tetragonal URh2Si2 in I4/mmm, +2.4% (110) biaxial strain
functional: DFT-PBEsol
a-axis length: 3.991 Å
c-axis length: 10.25 Å
density ρ: 10.17 g/cm³
average nearest-neighbor distance ⟨d_NN⟩: 2.535 Å
shortest Si–neighbor distance in the first coordination shell: 2.413 Å
first-shell Si bond distance (max.): 2.414 Å
observed: unstrained URh2Si2 (ThCr2Si2 type, I4/mmm): a = 4.012, c = 10.06 Å

HfZr7N8O4 in Imm2
functional: hybrid DFT (HSE06)
a-axis length: 5.653 Å
b lattice parameter: 11.30 Å
c-axis length: 11.00 Å
density ρ: 4.693 g/cm³
average nearest-neighbor distance ⟨d_NN⟩: 2.030 Å

monoclinic Ag2CdSiS3Te in Cm
functional: hybrid DFT (HSE06)
a-axis length: 8.252 Å
b lattice parameter: 7.977 Å
c-axis length: 7.163 Å
density ρ: 4.918 g/cm³
average nearest-neighbor distance ⟨d_NN⟩: 2.344 Å

WPd3Cu2 in P4/mmm
functional: DFT (r2SCAN)
a-axis length: 2.774 Å
c-axis length: 10.80 Å
density ρ: 12.60 g/cm³
average nearest-neighbor distance ⟨d_NN⟩: 2.638 Å
shortest Pd–neighbor distance in the first coordination shell: 2.595 Å
first-shell Pd bond distance (max.): 2.774 Å

monoclinic HfSnPt2S8 in P2/m, +1% (001) biaxial strain
functional: r²SCAN+rVV10
a-axis length: 6.299 Å
b lattice parameter: 3.623 Å
c-axis length: 11.08 Å
density ρ: 6.197 g/cm³
average nearest-neighbor distance ⟨d_NN⟩: 2.475 Å
shortest Hf–neighbor distance in the first coordination shell: 2.538 Å

SrAg2BiF8 in P-1
functional: DFT (r2SCAN)
a-axis length: 4.066 Å
b lattice parameter: 5.598 Å
c-axis length: 8.000 Å
density ρ: 6.086 g/cm³
average nearest-neighbor distance ⟨d_NN⟩: 2.285 Å

hexagonal ScNi3Ga2 in P6_3/mmc
functional: DFT (r2SCAN)
a-axis length: 4.048 Å
c-axis length: 11.33 Å
density ρ: 7.447 g/cm³
average nearest-neighbor distance ⟨d_NN⟩: 2.465 Å
shortest Sc–neighbor distance in the first coordination shell: 2.708 Å
first-shell Sc bond distance (max.): 2.986 Å

C20H8N2S4 in P21
functional: rVV10
a-axis length: 12.77 Å
b lattice parameter: 4.111 Å
c-axis length: 15.33 Å
density ρ: 1.673 g/cm³
average nearest-neighbor distance ⟨d_NN⟩: 1.284 Å
∠(a, c) of the conventional cell: 93.84 degrees
observed: a = 12.581 Å (single crystal, 298 K, single-crystal X-ray diffraction, on the paper's own axes)

orthorhombic Ga6AlN3As4 in Imm2
functional: DFT (r2SCAN)
a-axis length: 3.685 Å
b lattice parameter: 3.688 Å
c-axis length: 35.48 Å
density ρ: 5.421 g/cm³
average nearest-neighbor distance ⟨d_NN⟩: 2.203 Å
shortest As–neighbor distance in the first coordination shell: 2.375 Å

tetragonal ScCrO4 in I4_1/amd, relaxed from I41/amd
functional: DFT (r2SCAN)
a-axis length: 6.797 Å
c-axis length: 6.093 Å
density ρ: 3.798 g/cm³
average nearest-neighbor distance ⟨d_NN⟩: 1.775 Å
shortest interatomic distance involving Cr: 1.702 Å

monoclinic Fe2IrRh3Pt3 in Cm, +1% (010) biaxial strain
functional: DFT-PBEsol
remark: not the ground state
a-axis length: 8.525 Å
b lattice parameter: 3.778 Å
c-axis length: 8.116 Å
density ρ: 16.00 g/cm³
average nearest-neighbor distance ⟨d_NN⟩: 2.663 Å
shortest Rh–neighbor distance in the first coordination shell: 2.649 Å

Mg2TaN3 in C2/c, -1.5% uniaxial strain along [010]
functional: hybrid DFT (HSE06)
a-axis length: 9.477 Å
b lattice parameter: 6.060 Å
c-axis length: 5.696 Å
density ρ: 6.189 g/cm³
average nearest-neighbor distance ⟨d_NN⟩: 2.001 Å
shortest N–neighbor distance in the first coordination shell: 1.908 Å

orthorhombic Ba2Pd3As3 in Immm
functional: DFT (r2SCAN)
a-axis length: 4.461 Å
b lattice parameter: 4.517 Å
c-axis length: 36.21 Å
density ρ: 7.453 g/cm³
average nearest-neighbor distance ⟨d_NN⟩: 2.762 Å

Y4C3 in I-43d, at 4.5 GPa
functional: hybrid DFT (HSE06)
a-axis length: 7.731 Å
density ρ: 5.630 g/cm³
average nearest-neighbor distance ⟨d_NN⟩: 2.410 Å
shortest Y–neighbor distance in the first coordination shell: 2.410 Å
first-shell Y bond distance (max.): 2.410 Å
volumetric change: -4.669 %

tetragonal In3P2Sb in I4/mmm, P = 2 GPa
functional: DFT (r2SCAN)
a-axis length: 4.023 Å
c-axis length: 16.89 Å
density ρ: 6.418 g/cm³
average nearest-neighbor distance ⟨d_NN⟩: 2.710 Å
shortest Sb–neighbor distance in the first coordination shell: 2.845 Å
first-shell Sb bond distance (max.): 2.973 Å

orthorhombic hafnium orthosilicate in Cmmm
functional: hybrid DFT (HSE06)
a-axis length: 6.296 Å
b lattice parameter: 6.492 Å
c-axis length: 2.945 Å
density ρ: 7.464 g/cm³
average nearest-neighbor distance ⟨d_NN⟩: 1.840 Å
shortest Hf–neighbor distance in the first coordination shell: 2.027 Å
observed: HfSiO4 (hafnon, I41/amd): density 6.976 g/cm³ (X-ray)

orthorhombic B4BiAsSb2 in Amm2, +1.6% (001) biaxial strain
functional: hybrid DFT (HSE06)
a-axis length: 3.719 Å
b lattice parameter: 7.445 Å
c-axis length: 10.25 Å
density ρ: 6.678 g/cm³
average nearest-neighbor distance ⟨d_NN⟩: 2.192 Å
shortest As–neighbor distance in the first coordination shell: 2.129 Å

W5Te8 in C2/m, +0.75% uniaxial strain along [001]
functional: DFT (r2SCAN)
a-axis length: 12.56 Å
b lattice parameter: 7.759 Å
c-axis length: 8.980 Å
density ρ: 10.23 g/cm³
average nearest-neighbor distance ⟨d_NN⟩: 2.687 Å
shortest W–neighbor distance in the first coordination shell: 2.650 Å

rhombohedral GaAlAs2 in R3m
functional: DFT (r2SCAN)
a-axis length: 4.012 Å
c-axis length: 39.28 Å
density ρ: 4.487 g/cm³
average nearest-neighbor distance ⟨d_NN⟩: 2.454 Å

WMo2Se6 in P-6m2, +1.5% biaxial strain in the (0001) plane
functional: HSE06+D3
a-axis length: 3.313 Å
c-axis length: 20.15 Å
density ρ: 7.367 g/cm³
average nearest-neighbor distance ⟨d_NN⟩: 2.519 Å
shortest W–neighbor distance in the first coordination shell: 2.524 Å
first-shell W bond distance (max.): 2.524 Å

hexagonal Zn4AlGaO7 in P6_3/mmc, -1.5% (0001) biaxial strain
functional: DFT (r2SCAN)
a-axis length: 3.118 Å
c-axis length: 33.37 Å
density ρ: 5.560 g/cm³
average nearest-neighbor distance ⟨d_NN⟩: 1.932 Å
shortest Zn–neighbor distance in the first coordination shell: 1.944 Å
first-shell Zn bond distance (max.): 1.976 Å

stannite CZGSe, under uniaxial strain of +1% in the [110] direction
functional: DFT (r2SCAN)
a-axis length: 5.607 Å
c-axis length: 11.12 Å
density ρ: 5.519 g/cm³
average nearest-neighbor distance ⟨d_NN⟩: 2.407 Å
shortest Ge–neighbor distance in the first coordination shell: 2.413 Å
first-shell Ge bond distance (max.): 2.418 Å
observed: unstrained Cu2ZnGeSe4 (I-42m): a = 5.61 Å (reported as stannite, Cu/Zn disorder likely, X-ray diffraction); unstrained Cu2ZnGeSe4 (tetragonal stannite, I-42m): density 5.5 g/cm³ (observed)

LaTaO4 in Pbca
functional: DFT-PBEsol
a-axis length: 7.494 Å
b lattice parameter: 7.931 Å
c-axis length: 11.01 Å
density ρ: 7.795 g/cm³
average nearest-neighbor distance ⟨d_NN⟩: 2.033 Å
shortest interatomic distance involving Ta: 1.944 Å
observed: a = 7.464, b = 7.829, c = 11.218 Å (diffraction, on the paper's own axes)

orthorhombic YScInN3 in Imm2
functional: DFT-PBEsol
a-axis length: 3.309 Å
b lattice parameter: 4.694 Å
c-axis length: 9.823 Å
density ρ: 6.327 g/cm³
average nearest-neighbor distance ⟨d_NN⟩: 2.284 Å